Simulation summary

## GaScN$_{2}$ (space group P3m1)
GGA-PBE results
electron band mass: 0.21 mₑ

## Si$_{2}$CO$_{6}$ (space group C2), neutral hydrogen in an interstitial position, 36 atoms/cell
GGA-PBE results
total magnetization of the cell: 1 Bohr magnetons
maximum spin magnetic moment on a single atom: 0.557 Bohr magnetons

## Sn2SSe (space group R-3m), (11-20) surface, 4.1 Å film
HSE results
computed direct band gap: 2.032 eV

## Bi$_{2}$Mg$_{2}$Ca (space group P$\bar{3}$m1), (11$\bar{2}$0) slab, 7.1 Å thick
GGA-PBE results
computed direct band gap: 0.443 eV

## half-Heusler FeTiSb, zirconium at the titanium position, 1 out of 8
PET-OMat-S (machine-learned potential) results
ΔE$_{sub}$: 0.0 eV

## Sn$_{2}$Nb (space group Fddd), (010) slab, 7.4 Å thick
GGA-PBEsol results
electronic density of states near the Fermi level (within about 0.2 eV): 0.749 states/eV per atom

## ZrSnS2Se2 (space group Pm), neutral Se vacancy (next to 2 Sn and 1 Zr), 24-atom cell
r2SCAN+rVV10 results
electronic density of states near the Fermi level (within about 0.4 eV): 0.129 states/eV per atom

## indium oxide (space group R3m), neutral oxygen vacancy (site 2 of 3), in the oxygen-rich limit, using a cell of 35 atoms
PBEsol+D3 results
energy of formation: 3.3 eV

## RbBiO2 (space group C2/c), (001) surface, 10.1 Å film
GGA-PBE results
E$_{vac}$ − E$_{CBM}$: 2.2 eV

## NbAsP (space group C2/m), (100) slab, 12.1 Å thick
GGA-PBEsol results
remark: doubtful: it includes the strain energy of another functional's geometry
surface energy per unit area: 1.7 J m⁻²

## GaInO$_{3}$ (space group R3c)
SevenNet-l3i5+D3(BJ) (machine-learned potential) results
cell volume per atom: 11 A^3/atom
lab value: GaInO3 (P63/mmc): volume = 11.42 Å³/atom (diffraction)

## SnGe5N8 (space group R-3m), C substituting for N (next to 4 Ge), 1 in 16
SevenNet-l3i5+D3(BJ) (machine-learned potential) results
ΔE$_{sub}$: 2.1 eV

## WMoTe4 (space group P-6m2), Sb substituting for Te (next to 3 Mo), 1 in 16
DFT-LDA results
remark: doubtful: it includes the strain energy of another functional's geometry
ΔE$_{sub}$: 1.0 eV

## Y$_{2}$CaTeSe$_{3}$ (space group Pm)
PET-OMat-S (machine-learned potential) results
shear sound speed (polycrystalline): 2.330 km/s
Debye temperature from elastic constants: 246.2 K

## MoWS$_{4}$ (space group Pmma)
PBE+D3(BJ) results
cell volume per atom: 17 A^3/atom

## Mo$_{3}$VTe$_{5}$S$_{3}$ (space group Pm)
rVV10 results
ΔH$_{f}$: -0.4 eV atom⁻¹